Mn5Cu3 in I4/mmm by rSCAN (remark: not the ground state) → net spin moment 2.21 μB/atom
L12 Fe3Pt in Pm-3m, (001) plane strained biaxially by -1% by r²SCAN → net spin moment 2.36 μB/atom; vs observed: unstrained Fe0.75Pt0.25 (Pm-3m): saturation moment per atom = 2.15 μB
WVS4 in P-3m1 by r²SCAN → net spin moment 0.15 μB/atom
Sr2Cr3MnO8 in P2_1 by r²SCAN → net spin moment 0.93 μB/atom
Gd3Rh5B2 in P4/mbm by PBE+U → net spin moment 2.13 μB/atom
HfZrV2S8 in P2/m, +4.5% shear strain between [010] and [100] by PBE+D3(BJ) → net spin moment 0.17 μB/atom
FeCoB2 in Pmc2_1, (001) plane strained biaxially by -3.6% by SCAN → net spin moment 0.32 μB/atom
spinel ZnCr2S4 in Fd-3m by PBE0 → net spin moment 0.86 μB/atom; vs observed: saturation moment per atom = 0.8571 μB (single crystal, in a saturating field, 1.5 K, pulsed-field magnetisation)
La2FeTiO6 in P4/mmm by GGA-PBE (remark: doubtful) → net spin moment 0.19 μB/atom
Ca2CuNiO6 in P4/mmm by BLYP → net spin moment 0.12 μB/atom
ZrNbFe4 in F-43m by LAK → net spin moment 1.30 μB/atom
VHI in P6_3/mmc, under 4 GPa pressure by AM05 → net spin moment 1.00 μB/atom
KNiPO4 in Pna2_1 by PBE+U → net spin moment 0.00 μB/atom
MgCoO2 in Pmc21 by r2SCAN0 → net spin moment 0.00 μB/atom
MoCrGe2S2 in P2/m by GGA-PBEsol → net spin moment 0.00 μB/atom
V4Al6O15 in P1 by PBE+U → net spin moment 0.00 μB/atom
ordered NiCl1.5Br0.5 in C2/m by rev-vdW-DF2 → net spin moment 0.67 μB/atom
TiAgGa2 in Fm-3m by LDA (VWN) → net spin moment 0.01 μB/atom
Pb2NbRuO6 in P4/mmm, (001) plane strained biaxially by -1.5% by GGA-PBE → net spin moment 0.11 μB/atom
Cu2HfVO4 in P4/mmm, lattice fixed to that of Li2HfVO4 by LAK → net spin moment 0.32 μB/atom
WTiV2O8 in C2/m, +4.5% uniaxial strain along [100] by LAK → net spin moment 0.33 μB/atom
CaMn2Si4O12 in C2 by HSE03 → net spin moment 0.42 μB/atom
VGe3 in Pm-3n, +0.8% strain applied along the [111] axis by GGA-PBEsol → net spin moment 0.40 μB/atom
L10 FeNi in P4/mmm, (001) plane strained biaxially by +1% by LDA (VWN) → net spin moment 1.57 μB/atom; vs observed: unstrained Fe0.5Ni0.5 (alloy, Fm-3m): saturation moment per atom = 1.69 μB (experimental value quoted from Swartzendruber et al.)